Computed values

Crystal	Space group	Case	Method	Remark	Result	experiment
Pt1 S1 Se3 Zr1	-	free-standing 2D crystal, +1.5% in-plane biaxial strain	HSE06@PBE	-	calculated energy band gap 1.33 eV	-
HgCdOSe	P3m1	-	PBEsol	-	DOS within ~0.2 eV of EF 0.200 states/eV per atom; mean Fermi speed 2.402 10⁵ m/s	-
ordered GaSe0.875S0.125	P3m1, no. 156	-3.6% (0001) biaxial strain, out-of-plane dimension fixed	PBE+D3(BJ)	doubtful	strain-induced change in total energy 26.53 meV atom⁻¹	-
Sr2HfNbO6	P4/mmm	-	r2SCAN	-	mean atomic volume 13.6 Å³ per atom	-
Co1 Fe1 Ni2	Cmmm, no. 65	in the unit cell of FeCoPt2	LDA	-	DOS within ~0.2 eV of EF 1.142 states/eV per atom; mean Fermi speed 2.492 10⁵ m/s; spin polarization ratio near the Fermi energy -69.41 %; largest local magnetic moment (spin contribution) 2.918 Bohr magnetons	-
PbBr2 (lead bromide)	P42/mnm, no. 136	(001)-plane biaxial strain: -0.5%	PBEsol	-	mean electronic dielectric constant ε∞ 5.208; mean long-wavelength refractive index 2.282	unstrained PbBr2 (Pnma): refractive index 2.53 (white light)
C5 Ta4 W1	R-3m, no. 166	-	revPBE	doubtful: it includes the strain energy of another functional's geometry	enthalpy of formation -0.47 eV per atom	-
Sc2Pt3Si2	Pbam	+2.25% biaxial strain in the (010) plane	r2SCAN	-	DOS within ~0.4 eV of EF 0.251 states/eV per atom	-
Cu2 In1 O4 Sc1	P-3m1, no. 164	(0001)-plane biaxial strain: -3%	PBE	-	εzz (z normal to the (0001) plane) 1.722 %	-
defect chalcopyrite cadmium gallium selenide	-	-	PBEsol	-	electron effective mass 0.13 m_0	electron mass 0.14 m_e (single crystal, 13 K, analysis of measured exciton spectra)
Hf3W3Sb2	R32	-	PBEsol	-	ρ 15.17 g/cm³; mean nearest-neighbour distance 2.704 angstrom; cell parameter a 7.427 angstrom; c-axis length 9.146 angstrom; average Hf-site bond length (14 nearest neighbors) 3.061 angstrom	-
ordered Cd0.5Zn0.5Al2O4	Cm, no. 8	-	SevenNet-0 (machine-learned potential)	without LO-TO splitting	maximum zone-center phonon frequency (no LO-TO splitting) 729 1/cm	-
As2 Cl2 V1 Zr1	-	free-standing 2D crystal	revPBE	-	DOS within ~0.2 eV of EF 0.667 states/eV per atom	-
tetragonal tungsten disilicide	I4/mmm, no. 139	(001)-plane biaxial strain: -1.6%	PBE	-	mean atomic volume 13.3 Å³ per atom	unstrained WSi2 (I4/mmm): volume 13.48 Å³/atom (diffraction)
Ag1 Au1 Cl2	P3m1, no. 156	-	PBE+D3(BJ)	-	mean atomic volume 23.4 Å³ per atom	-
Co1 Fe1 Ni1	I4mm, no. 107	-	MEAM (force field)	-	bulk modulus B 193 GPa	Co1 Fe1 Ni1 (alloy, Fm-3m): bulk modulus 177 GPa (from single-crystal sound velocities)
Cu2O (cuprous oxide)	Pn-3m, no. 224	-	LDA	-	mean atomic volume 12.2 Å³ per atom	volume 12.96 Å³/atom (diffraction)
Li8 Nb1 O6	R-3, no. 148	-	PBE	doubtful	DOS within ~0.4 eV of EF 0.311 states/eV per atom	-
ordered Ge0.5Sn0.5O	P4mm, no. 99	-	rev-vdW-DF2	-	elastic stiffness c33 40.35 GPa; elastic stiffness c44 26.75 GPa; Voigt-Reuss-Hill Poisson ratio ν_VRH 0.272	-
Hf4CrN5	I4/m	-	HSE06	-	largest local magnetic moment (spin contribution) 3.229 Bohr magnetons	-
ZnGeN2 (zinc germanium nitride)	P3m1, no. 156	in the unit cell of ZnSiN2	HSEsol	-	calculated smallest valence-to-conduction band gap at the same k-point 1.055 eV	unstrained ZnGeN2 (Pna21): band gap 3.2 eV (powder, diffuse reflectance at room temperature)
In3Al4P3As4	R3m	+0.8% biaxial strain in the (0001) plane	PET-OMAD-S+D3(BJ) (machine-learned potential)	-	strain-induced change in total energy 1.331 meV atom⁻¹; avg. in-plane stress (+ = tension) 1.133 GPa	-
Cd2Zn3S5	R3m	-3% biaxial strain in the (11-20) plane	PBEsol	-	calculated energy band gap 1.38 eV	-
MoS2 (molybdenum disulfide)	-	free-standing 2D crystal	PBE	-	calculated energy band gap 1.67 eV	-